{"compound": "tetragonal Sr2HfZrO6(100) surface", "space_group": "I4/m", "system": "8.6 Å thin film", "method": "HSE", "ionization potential [eV]": 6.84}
{"compound": "rutile CrO2", "space_group": "P42/mnm", "system": "(100) surface, 8.8 Å film", "method": "GGA-PBE", "work function [eV]": 5.89}
{"compound": "tetragonal NbRuAl2", "space_group": "I-4m2", "method": "GGA-PBE", "density of states within about 0.2 eV of the Fermi level [states/eV per atom]": 0.531, "mean Fermi velocity [10⁵ m/s]": 3.732}
{"compound": "InGa2As2Sb", "space_group": "P3m1", "system": "(11-20) surface, 8.5 Å film", "method": "r²SCAN", "remark": "doubtful: the k-points may have missed a band edge, or a crossing of bands", "electron affinity [eV]": 3.81}
{"compound": "orthorhombic RuPtO4(100) surface", "space_group": "Cmmm", "system": "9.7 Å thin film", "method": "MACE-MPA-0 (machine-learned potential)", "surface energy [J/m²]": 0.98}
{"compound": "ZrSeTe", "space_group": "P3m1", "method": "PBE+D3(BJ)", "volume [Å³ per atom]": 26.2}
{"compound": "Mo2SeTe3", "space_group": "P-6m2", "system": "As substituting for Se, 1 in 6", "method": "rev-vdW-DF2", "lattice constant a [Å]": 3.484, "lattice constant c [Å]": 27.27, "mean distance from the doped site to its 3 nearest neighbours [Å]": 2.552, "change in volume per atom [%]": -0.729}
{"compound": "trigonal WVS2Te2", "space_group": "P3m1", "system": "substitutional iodine on the tellurium site (next to 3 V), 1-in-8 replacement", "method": "WC", "net spin moment of the cell [μB]": 1.659, "largest spin moment on one atom [μB]": 0.389}
{"compound": "monoclinic SnGe5N8", "space_group": "Pm", "method": "DFT-LDA", "remark": "doubtful: it includes the strain energy of another functional's geometry", "energy of formation [eV per atom]": -0.28}
{"compound": "triclinic H5As3O10", "space_group": "P-1", "system": "sheet, N = 2 layers", "method": "MACE-MPA-0+D3(BJ) (machine-learned potential)", "cleavage energy [J/m²]": 0.58}
{"compound": "Cu", "space_group": "Fm-3m", "system": "(110) surface, 3.8 Å film", "method": "r²SCAN", "work function [eV]": 4.44, "measured": "work function 4.7 eV (fcc, (110) face)"}
{"compound": "rock-salt RbBr", "space_group": "Fm-3m", "system": "(110) surface, 19.4 Å film", "method": "GGA-PBEsol", "theoretical smallest direct gap [eV]": 3.781, "measured": "bulk RbBr (Fm-3m): band gap 7.7 eV (single crystal)"}
{"compound": "monoclinic InTe(010) surface", "space_group": "C2/m", "system": "4.5 Å thin film", "method": "PBE+D3(BJ)", "remark": "doubtful: it includes the strain energy of another functional's geometry", "surface energy [J/m²]": 0.26}
{"compound": "cubic Cu3TaSe4", "space_group": "P-43m", "method": "PET-OMat-S (machine-learned potential)", "volume [Å³ per atom]": 23.3}
{"compound": "rhombohedral AlBSb2", "space_group": "R3m", "method": "r²SCAN+rVV10", "theoretical band gap [eV]": 0.00}
{"compound": "zinc blende ZnS(110) surface", "system": "11.4 Å thin film", "method": "GGA-PBEsol", "electron affinity [eV]": 3.67, "measured": "electron affinity 3.8 eV ((110) face, photoemission ionisation energy minus band gap)"}
{"compound": "monoclinic TiGeSi", "space_group": "P2_1/c", "method": "GGA-PBEsol", "shortest distance between two atoms [Å]": 2.495}
{"compound": "wurtzite ZnSe", "space_group": "P63mc", "system": "(11-20) surface, 4.0 Å film", "method": "HSE06@PBE", "theoretical smallest direct gap [eV]": 3.654, "measured": "bulk ZnSe (wurtzite, P63mc): band gap 2.8 eV"}
{"compound": "α-Ti3AlC2", "system": "substitutional molybdenum on the titanium site (3-fold site), 16.7% Mo-doped", "method": "GGA-PBEsol", "remark": "doubtful: the average over energy may be far from the value at the Fermi level itself, and can even change the other way", "density of states within about 0.4 eV of the Fermi level [states/eV per atom]": 0.330}
{"compound": "rhombohedral LuScPt2Bi2(11-20) surface", "space_group": "R3m", "system": "9.3 Å thin film", "method": "GGA-PBE", "remark": "doubtful: the k-points may have missed a band edge, or a crossing of bands", "ionization potential [eV]": 3.85}
{"compound": "wurtzite AlN(10-10) surface", "system": "13.5 Å thin film", "method": "SevenNet-l3i5+D3(BJ) (machine-learned potential)", "surface energy [J/m²]": 2.61}
{"compound": "α-Ga2O3(0001) surface", "space_group": "R-3c", "system": "9.0 Å thin film", "method": "WC", "electron affinity [eV]": 4.11, "measured": "Ga2O3 (C2/m): electron affinity 4 eV (approximate)"}
{"compound": "rock salt HfN", "system": "neutral nitrogen self-interstitial, 32 atoms/cell", "method": "GGA-PBE", "density of states within about 0.4 eV of the Fermi level [states/eV per atom]": 0.292}
{"compound": "CuSnAs2", "space_group": "I-42d", "method": "rev-vdW-DF2", "density of states within about 0.2 eV of the Fermi level [states/eV per atom]": 0.542}
{"compound": "TiNbCN", "space_group": "R3m", "system": "(11-20) surface, 9.2 Å film", "method": "r²SCAN", "surface energy [J/m²]": 2.96}
{"compound": "rhombohedral TiMoC2", "space_group": "R-3m", "method": "r²SCAN", "volume [Å³ per atom]": 10.2}
{"compound": "hexagonal Y2Sc2Si3(11-20) surface", "space_group": "P-6m2", "system": "4.7 Å thin film", "method": "GGA-PBEsol", "surface energy [J/m²]": 1.11}
{"compound": "tetragonal Hf3Ge2(100) surface", "space_group": "P4/mbm", "system": "14.2 Å thin film", "method": "GGA-PBE", "work function [eV]": 3.87}
{"compound": "InGaAl3As5", "space_group": "Imm2", "system": "(100) surface, 4.1 Å film", "method": "GGA-PBEsol", "electron affinity [eV]": 3.76}
{"compound": "trigonal Zn2SeTe", "space_group": "P3m1", "method": "Stillinger-Weber (force field)", "shear modulus (Hill average) [GPa]": 32.73, "Young's modulus (Hill average) [GPa]": 86.17, "elastic constant C11 [GPa]": 132.4, "elastic constant C12 [GPa]": 63.29, "elastic constant C13 [GPa]": 49.14, "elastic constant C33 [GPa]": 118.8}
{"compound": "tetragonal KNaH2(110) surface", "space_group": "P4/mmm", "system": "7.7 Å thin film", "method": "HSE", "theoretical smallest direct gap [eV]": 4.017}
{"compound": "monoclinic Pb2Sn2S2TeSe", "space_group": "Pm", "method": "GGA-PBE", "volume [Å³ per atom]": 29.4}